With vdW-DF, we obtain for SnNi$_4$SiO$_8$ in F$\bar{4}$3m a net magnetic moment μ of 0.6 μB/atom.
With HISS, we obtain for InRh$_2$Gd in I4/mmm a net magnetic moment μ of 1.8 μB/atom.
Calculations on AuFeF$_6$ in R$\bar{3}$ (using the RuAuF$_6$ cell parameters) with HSE06 (remark: doubtful) yield a net magnetic moment μ of 0.4 μB/atom.
Calculations on RhCo in Amm2 (using the FeCo cell parameters) with HSE12 (remark: doubtful: it relaxed to a cell whose proportions differ from the given one's by over 8%) yield a net magnetic moment μ of 1.6 μB/atom.
With HSE06, we obtain for BaNiZnF6 in P312 a net magnetic moment μ of 0.2 μB/atom.
Calculations on MnS2 in R-3m with rVV10+SOC yield a net magnetic moment μ of 1.0 μB/atom.
Calculations on MnNiSe2 in P-4m2 with rVV10 yield a net magnetic moment μ of 0.1 μB/atom.
With PBEsol, we obtain for NiN in F$\bar{4}$3m (using the MnN cell parameters) a net magnetic moment μ of 0.0 μB/atom.
With HSE06, we obtain for Ru$_2$TbB$_2$ in I4/mmm a net magnetic moment μ of 1.2 μB/atom.
Calculations on NiCN$_2$ in P$\bar{6}$m2 (under an applied pressure of 4 GPa) with LDA+U yield a net magnetic moment μ of 0.0 μB/atom.
Calculations on PdFe in I4$_1$/amd ((001) in-plane biaxial strain of +1%, no out-of-plane cell relaxation) with LAK yield a net magnetic moment μ of 1.8 μB/atom. When unstrained PdFe (alloy, Fm-3m) is measured, the saturation moment per atom is 1.685 μB (magnetic induction).
With PBEsol, we obtain for HfIrCo4 in F-43m a net magnetic moment μ of 1.0 μB/atom.